Simulation summary

Q: What does HSEsol give for monoclinic Cd2Sn2Sb3P (C2, No. 5)?
A: The theoretical direct gap Eg^dir is 0.38 eV, the theoretical electronic band gap Eg with SOC included is 0.23 eV, the calculated density is 5.72 g/cm³ and the E_compound − E_competing phases is 18 meV atom⁻¹.

Task: estimate the HSE06 result for rhombohedral Sr4HfO6 (R-3c, No. 167).
Answer: theoretical direct gap Eg^dir 5.37 eV

Task: estimate the HSE06 result for tetragonal Li2SrSnO4 (I-42m, No. 121).
Answer: theoretical direct gap Eg^dir 4.53 eV

Task: estimate the HSE06 result for K2SnAs2S6 (P-3).
Answer: theoretical direct gap Eg^dir 2.24 eV and theoretical electronic band gap Eg with SOC included 1.94 eV
In experiments on it, the band gap is 1.89 eV (powder, diffuse reflectance).

Q: What does HSE06 give for rhombohedral MgZnO2 (R-3m, No. 166)?
A: The theoretical direct gap Eg^dir is 4.83 eV, the calculated density is 5.31 g/cm³ and the E_compound − E_competing phases is 64 meV atom⁻¹.
In the lab, MgZnO2 (alloy, P63mc) shows a band gap of 4.5 eV (film).

Task: estimate the HSE06 result for monoclinic Ba2LaBiO6 (C2/m, No. 12).
Answer: theoretical direct gap Eg^dir 3.79 eV
When it is measured, the optical gap is 1.77 eV (monoclinic double perovskite, powder, diffuse reflectance).

Q: What does r²SCAN0 give for monoclinic SrCa4O5 (C2/m, No. 12)?
A: The theoretical direct gap Eg^dir is 6.57 eV, the calculated density is 3.80 g/cm³ and the E_compound − E_competing phases is 21 meV atom⁻¹.

Q: What does HSE06 give for orthorhombic Mg(N3)2 (Fddd, No. 70)?
A: The theoretical direct gap Eg^dir is 5.68 eV, the calculated density is 1.27 g/cm³ and the E_compound − E_competing phases is 374 meV atom⁻¹.

Q: What does HSE06 give for ZrTeSe (P21/m)?
A: The theoretical direct gap Eg^dir is 0.57 eV, the theoretical electronic band gap Eg with SOC included is 0.11 eV, the calculated density is 5.24 g/cm³ and the E_compound − E_competing phases is 2 meV atom⁻¹.

Task: estimate the HSE06 result for GaP.
Answer: theoretical direct gap Eg^dir 2.87 eV and theoretical electronic band gap Eg with SOC included 2.22 eV
Measurements on GaP (F-43m) find a smallest direct gap of 2.88 eV (0 K, optical absorption) and a band gap of 2.26 eV (approximate).

Q: What does HSE06 give for cubic Gd3Cu3Sb4 (I-43d, No. 220)?
A: The theoretical direct gap Eg^dir is 0.52 eV.

Q: What does HSE06 give for bismite (Bi2O3)?
A: The theoretical direct gap Eg^dir is 3.51 eV.
Experiment gives Bi2O3 (β, tetragonal, P-421c) a band gap of 2.58 eV.